DFT results

We ran DFT-r2SCAN on YHg (Fm-3m, cubic) and found that its volume per atom is 28.6 Å³/atom. In experiments on YHg (Pm-3m), the volume is 24.96 Å³/atom (diffraction).

When BiFeO₃ (R3m, rhombohedral) is calculated with r²SCAN+rVV10, the volume per atom is 12.7 Å³/atom. When BiFeO3 (R3c) is measured, the volume is 12.36 Å³/atom (296 K, diffraction).

We ran DFT-PBE on ordered W₀.₈₇₅Mo₀.₁₂₅ (C2/m, monoclinic) and found that its volume per atom is 16.1 Å³/atom.

When zinc-blende Sn₀.₅Ge₀.₅ is calculated with DFT (LDA), the volume per atom is 27.8 Å³/atom.

We ran PBE+D3(BJ) on ScNbSe4 (P-6m2) (+2.4% biaxial strain in the (0001) plane) and found that its volume per atom is 22.5 Å³/atom.

We ran DFT-r2SCAN on HfMoN₂ (C2/m, monoclinic) and found that its volume per atom is 10.7 Å³/atom.

When NbTe4 (P4/mcc) is calculated with PW91, the volume per atom is 30.1 Å³/atom. As measured, it has a volume of 28.88 Å³/atom (diffraction).

We ran DFT-PBEsol on GaB₂N₃ (Imm2, orthorhombic) (-1.6% biaxial strain parallel to (001)) and found that its volume per atom is 7.2 Å³/atom.

When Cu₂ZnSnO₄ (P-3m1, trigonal) (-1.6% biaxial strain parallel to (0001)) is calculated with MACE-MPA-0 (machine-learned potential), the volume per atom is 13.4 Å³/atom.

We ran DFT-r2SCAN on YGaN₂ (P3m1, trigonal) and found that its volume per atom is 14.8 Å³/atom.

We ran DFT (LDA) on Pb₄SnS₂Te₃ (C2/m, monoclinic) and found that its volume per atom is 29.4 Å³/atom.

When ordered Sn₀.₁Si₀.₄Ge₀.₅ (R3m, rhombohedral) (-1.5% biaxial strain parallel to (0001)) is calculated with DFT-PBEsol, the volume per atom is 22.1 Å³/atom.